Crystal	Space group	System	Theory	Volume [Å³/atom]	measured
Pd	Fm-3m	+0.75% biaxial strain in the (001) plane	EAM (force field)	14.8	unstrained Pd (Fm-3m): volume 14.75 Å³/atom (diffraction)
TiHf<sub>2</sub>C<sub>2</sub>N	P3m1	-	PBE	11.6	-